Calculations on Ga2AlAs3 (I-4m2, no. 119) with PBEsol yield an average volume per atom of 22.8 Å³/atom.
Calculations on Sr3MnSb2O9 (P6_3/mmc, no. 194) with PBE+U yield an average volume per atom of 14.4 Å³/atom.
Calculations on TaSnS4 (P-6m2, no. 187) with r2SCAN+rVV10 yield an average volume per atom of 21.1 Å³/atom.
With PET-OMAD-S+D3(BJ) (machine-learned potential), we obtain for TeBr2 (P42/mnm) (at 2 GPa) an average volume per atom of 30.1 Å³/atom.
Calculations on SnSi2Ge3 (Imm2, no. 44) with SevenNet-0 (machine-learned potential) yield an average volume per atom of 24.1 Å³/atom.
Calculations on ordered Ba0.5Ca0.5ZrO3 (Fm-3m, no. 225) with PET-OMat-S (machine-learned potential) yield an average volume per atom of 14.7 Å³/atom.
Calculations on NiSi (Pmmn, no. 59) with r2SCAN+rVV10 yield an average volume per atom of 11.2 Å³/atom. Measurements on NiSi (Pnma) find a volume of 12.10 Å³/atom (diffraction).
Calculations on ordered WSnSe0.5Te3.5 (Pm, no. 6) with rev-vdW-DF2 yield an average volume per atom of 28.9 Å³/atom.
With PBE+D3(BJ), we obtain for NbWS4 (Cm, no. 8) (biaxial ε∥ = +2.4%, (100) plane) an average volume per atom of 18.5 Å³/atom.
With PBE+D3(BJ), we obtain for CuO (P6_3/mmc, no. 194) an average volume per atom of 12.6 Å³/atom. As measured, CuO (C2/c) has a volume of 10.13 Å³/atom (diffraction).
With vdW-DF, we obtain for Hf2VS3Te3 (Cm, no. 8) (remark: doubtful) an average volume per atom of 27.1 Å³/atom.
With PBE, we obtain for MgGa2C2 (P-6m2, no. 187) an average volume per atom of 14.1 Å³/atom.
Calculations on Ti3Nb2N5 (Immm, no. 71) (biaxial ε∥ = +1%, (001) plane) with r2SCAN yield an average volume per atom of 10.1 Å³/atom.
With LDA, we obtain for Mg5ZnO6 (C2/m, no. 12) (-3.6% strain applied along the [100] axis) an average volume per atom of 9.0 Å³/atom.
Calculations on wurtzite GaP with PET-MAD-S 1.6 (machine-learned potential) yield an average volume per atom of 20.2 Å³/atom. In the lab, GaP (F-43m) shows a volume of 20.24 Å³/atom (diffraction).
Calculations on Hf2N2O (Cmc2_1, no. 36) with PBEsol (remark: doubtful) yield an average volume per atom of 19.7 Å³/atom.